Calculated properties

compound & space group & system & theory & remark & result & lab value \\
\hline
AuInO2 & R-3m & (10-10) surface, 3.8 Å film & DFT (PBEsol) & - & vacuum work function 5.65 eV & - \\
ZnK4P2 & R-3m & - & DFT (PBEsol) & - & atomic volume 32.8 Å³/atom & volume = 34.53 Å³/atom (diffraction) \\
AlGa3N4(010) & C2/m & 7.5 Å thick film & r2SCAN+D4 & - & conduction band minimum below the vacuum level 4.73 eV & - \\
SnPbSeTe & R3m & Br at the Te position (Br_Te), 1 out of 7 & DFT (PBE) & doubtful: it includes the strain energy of another functional's geometry & substitutional energy -0.92 eV & - \\
HgI2-type ZnCl2 & - & sheet, number of layers: 5 & HSE06@PBE & - & conduction band minimum below the vacuum level 3.40 eV & - \\
PbSiC2 & P-4m2 & In substituting for Si, 1 in 8 & PBE+D3(BJ) & doubtful: it includes the strain energy of another functional's geometry & substitutional energy 2.35 eV & - \\
AlInPSb(11-20) & P3m1 & 4.3 Å thick film & DFT (PBE) & - & conduction band minimum below the vacuum level 3.64 eV & - \\
Ge2BiSbTe5 & Cm & neutral Te-site vacancy (V_Te) (site 4 of 5), 36-atom host supercell, chemical potentials taken from the elemental phases & PET-OMAD-S (machine-learned potential) & - & E_f 1.42 eV & - \\
Al2TeSe & - & sheet & DFT (PBEsol) & doubtful & conduction band minimum below the vacuum level 3.74 eV & - \\
olivine MnLiAsO4 & - & - & DFT (PBE) & not the ground state & unit-cell edge length a 10.84 Å; unit-cell parameter b 6.218 Å; c 4.974 Å; density ρ 3.979 g/cc; mean bond length at the Mn site for 6-fold coordination 2.220 Å & - \\
LiInS2 & R3m & - & DFT (PBEsol) & - & formation energy from the elements -0.91 eV atom⁻¹ & - \\
Cd5STe4 & Cm & neutral interstitial S (S_i), 30-atom host supercell, chemical potentials taken from the elemental phases & DFT (PBE) & - & E_f 0.54 eV & - \\
BaSbBr & Fdd2 & - & PW91 & - & atomic volume 39.9 Å³/atom & - \\
InPdLi2(110) & F-43m & 8.9 Å thick film & DFT (PBEsol) & - & D(E) averaged from about 0.2 eV below to about 0.2 eV above E_F 0.481 states/eV per atom & - \\
ZrHfSe4 & P-3m1 & Sb at the Se position (Sb_Se) (next to 3 Hf), 1 out of 16 & PBE0 & doubtful & net spin magnetic moment per cell 0.500 μ_B; maximum atom-resolved spin moment 0.035 μ_B & - \\
InGa2Al3P5N & Cm & - & DFT (PBE) & - & formation energy from the elements -0.46 eV atom⁻¹ & - \\